DFT results

| Compound | Symmetry | Theory | Remark | Result | experiment |
|---|---|---|---|---|---|
| CdMn₂Cl₆ | P-31m | r2SCAN+rVV10 | the magnetic order is undecided | maximum local moment m_max 4.46 μ_B; saturation magnetisation μ_0M_s 0.56 T; min(E_non-FM) − E_FM -1 meV per magnetic atom | - |
| SrDy₃Mn₄Si₄ | P4mm | r2SCAN | 4f moments left out | maximum local moment m_max 3.58 μ_B; saturation magnetisation μ_0M_s 0.00 T; magnitude of the spin polarisation of the Fermi-level density of states 0.00 %; min(E_non-FM) − E_FM -175 meV per magnetic atom | - |
| Cr₄GeSe₈ | F-43m | r2SCAN | the magnetic order is undecided | maximum local moment m_max 2.88 μ_B; saturation magnetisation μ_0M_s 0.47 T; magnitude of the spin polarisation of the Fermi-level density of states 83 %; min(E_non-FM) − E_FM -1 meV per magnetic atom | - |
| Sc₆MnBi₂ | P-62m | r2SCAN | - | maximum local moment m_max 3.50 μ_B; saturation magnetisation μ_0M_s 0.07 T; magnitude of the spin polarisation of the Fermi-level density of states 14 %; min(E_non-FM) − E_FM 59 meV per magnetic atom | - |
| Na₃CuFe₂O₆ | C2/m | r2SCAN+U | - | maximum local moment m_max 4.02 μ_B; min(E_non-FM) − E_FM -2 meV per magnetic atom | - |
| V₂O₃ | Ibca | r2SCAN+U | the magnetic order is undecided | maximum local moment m_max 1.54 μ_B; saturation magnetisation μ_0M_s 0.00 T; min(E_non-FM) − E_FM -3 meV per magnetic atom | V2O3 (phase not stated): ordered moment = 1.2 μB (for V, antiferromagnetic insulating phase) |
| Cu₂VO₃(AsO₄) | Cm | r2SCAN+U | - | maximum local moment m_max 0.73 μ_B; saturation magnetisation μ_0M_s 0.00 T; min(E_non-FM) − E_FM -6 meV per magnetic atom | - |
| Li7V5O12 | C2/m | r2SCAN+U | - | maximum local moment m_max 1.46 μ_B; saturation magnetisation μ_0M_s 0.00 T; min(E_non-FM) − E_FM -37 meV per magnetic atom | - |
| Ca3Ti2Si3O12 | Ia-3d | r2SCAN | the magnetic order is undecided | maximum local moment m_max 0.70 μ_B; saturation magnetisation μ_0M_s 0.00 T; min(E_non-FM) − E_FM -3 meV per magnetic atom | - |
| V₄Mo₂O₁₃ | P1 | r2SCAN+U | the magnetic order is undecided | maximum local moment m_max 1.42 μ_B; saturation magnetisation μ_0M_s 0.30 T; min(E_non-FM) − E_FM 1 meV per magnetic atom | - |
| CoO₂ | C2/m | r2SCAN+U | - | maximum local moment m_max 0.88 μ_B; saturation magnetisation μ_0M_s 0.00 T; min(E_non-FM) − E_FM -11 meV per magnetic atom | - |
| LiY2Ti2O5S2 | Immm | r2SCAN | the magnetic order is undecided | maximum local moment m_max 0.27 μ_B; saturation magnetisation μ_0M_s 0.05 T; magnitude of the spin polarisation of the Fermi-level density of states 36 %; min(E_non-FM) − E_FM 0.0 meV per magnetic atom | - |
| Ba₂MoO₄ | I4/mmm | r2SCAN | - | maximum local moment m_max 0.91 μ_B; saturation magnetisation μ_0M_s 0.00 T; magnitude of the spin polarisation of the Fermi-level density of states 0.00 %; min(E_non-FM) − E_FM -59 meV per magnetic atom | - |
| Fe₁₃Rh₃ | P4/mmm | r2SCAN | - | maximum local moment m_max 3.04 μ_B; saturation magnetisation μ_0M_s 2.30 T; magnitude of the spin polarisation of the Fermi-level density of states 49 %; min(E_non-FM) − E_FM 142 meV per magnetic atom | - |
| olivine MgNiSiO₄ | - | r2SCAN+U | - | maximum local moment m_max 1.72 μ_B; saturation magnetisation μ_0M_s 0.00 T; min(E_non-FM) − E_FM -10 meV per magnetic atom | - |
| TiRhGa | P6₃/mmc | r2SCAN+rVV10 | - | maximum local moment m_max 0.32 μ_B; saturation magnetisation μ_0M_s 0.00 T; magnitude of the spin polarisation of the Fermi-level density of states 0.00 %; min(E_non-FM) − E_FM -10.5 meV per magnetic atom | - |
| La₅Os₂O₁₂ | C2/m | r2SCAN | - | maximum local moment m_max 0.69 μ_B; saturation magnetisation μ_0M_s 0.00 T; min(E_non-FM) − E_FM -36 meV per magnetic atom | - |
| Heusler Co₂NbAl | - | r2SCAN | - | maximum local moment m_max 1.20 μ_B; saturation magnetisation μ_0M_s 0.45 T; magnitude of the spin polarisation of the Fermi-level density of states 100 %; min(E_non-FM) − E_FM 125 meV per magnetic atom | ordered moment = 0.67 μB (for Co), saturation moment per atom = 0.3375 μB |
| WO(PO₄) | Pna2₁ | r2SCAN+U | - | maximum local moment m_max 0.41 μ_B; saturation magnetisation μ_0M_s 0.12 T; min(E_non-FM) − E_FM 1 meV per magnetic atom | - |
| AgFe₂Mo₃O₁₂ | P-1 | r2SCAN+U | - | maximum local moment m_max 4.01 μ_B; saturation magnetisation μ_0M_s 0.00 T; min(E_non-FM) − E_FM -3 meV per magnetic atom | ordered moment = 4.62 μB (triclinic, alpha-NaFe2(MoO4)3 type, for Fe, 5 K, neutron powder diffraction) |
| Cu3Au-type Ni₃Pt | - | r2SCAN | - | maximum local moment m_max 0.90 μ_B; saturation magnetisation μ_0M_s 0.70 T; magnitude of the spin polarisation of the Fermi-level density of states 76 %; min(E_non-FM) − E_FM 82 meV per magnetic atom | saturation moment per atom = 0.38 μB (Cu3Au type (L1_2), ordered, annealed, ordered; extrapolated to 0 K) |
| MnCo₆Al₅ | Cmmm | r2SCAN | - | maximum local moment m_max 3.20 μ_B; saturation magnetisation μ_0M_s 0.00 T; magnitude of the spin polarisation of the Fermi-level density of states 0.00 %; min(E_non-FM) − E_FM -10 meV per magnetic atom | - |
| MnFe₄B₂P | I4/mcm | r2SCAN | - | maximum local moment m_max 2.69 μ_B; saturation magnetisation μ_0M_s 1.67 T; magnitude of the spin polarisation of the Fermi-level density of states 23 %; min(E_non-FM) − E_FM 25 meV per magnetic atom | MnFe4B2P (alloy, tetragonal Cr5B3 type, I4/mcm): saturation moment per atom = 0.9387 μB (5 K, SQUID magnetometry) |
| kagome-staircase Co₃V₂O₈ | - | r2SCAN | - | maximum local moment m_max 2.52 μ_B; saturation magnetisation μ_0M_s 0.00 T; min(E_non-FM) − E_FM -39 meV per magnetic atom | - |
| MnZr₂Se₄ | C2/m | r2SCAN | - | maximum local moment m_max 4.16 μ_B; saturation magnetisation μ_0M_s 0.00 T; magnitude of the spin polarisation of the Fermi-level density of states 0.00 %; min(E_non-FM) − E_FM -11 meV per magnetic atom | - |
| CaMn₃Al₉ | C2/m | r2SCAN | the magnetic order is undecided | maximum local moment m_max 2.82 μ_B; saturation magnetisation μ_0M_s 0.00 T; magnitude of the spin polarisation of the Fermi-level density of states 0.00 %; min(E_non-FM) − E_FM -13 meV per magnetic atom | - |
| PbNb₅Se₈ | C2/m | r2SCAN | the magnetic order is undecided | maximum local moment m_max 0.08 μ_B; saturation magnetisation μ_0M_s 0.01 T; magnitude of the spin polarisation of the Fermi-level density of states 10 %; min(E_non-FM) − E_FM 1 meV per magnetic atom | - |
| MnTiSe₄ | P-3m1 | r2SCAN | the magnetic order is undecided | maximum local moment m_max 3.26 μ_B; saturation magnetisation μ_0M_s 0.25 T; magnitude of the spin polarisation of the Fermi-level density of states 32 %; min(E_non-FM) − E_FM 0.0 meV per magnetic atom | - |
| Co₃Ni | P6₃/mmc | r2SCAN | - | maximum local moment m_max 1.94 μ_B; saturation magnetisation μ_0M_s 1.67 T; magnitude of the spin polarisation of the Fermi-level density of states 48 %; min(E_non-FM) − E_FM 122 meV per magnetic atom | - |
| LTT La₂NiO₄ | - | r2SCAN+U | - | maximum local moment m_max 1.61 μ_B; saturation magnetisation μ_0M_s 0.00 T; min(E_non-FM) − E_FM -119 meV per magnetic atom | ordered moment = 1.7 μB (for Ni, roughly) |
| Fe₃Sn₇ | Im-3m | r2SCAN | - | maximum local moment m_max 2.57 μ_B; saturation magnetisation μ_0M_s 0.00 T; magnitude of the spin polarisation of the Fermi-level density of states 0.00 %; min(E_non-FM) − E_FM -30 meV per magnetic atom | - |
| YCrO4 | I41/amd | r2SCAN | - | maximum local moment m_max 0.80 μ_B; saturation magnetisation μ_0M_s 0.15 T; min(E_non-FM) − E_FM 16 meV per magnetic atom | - |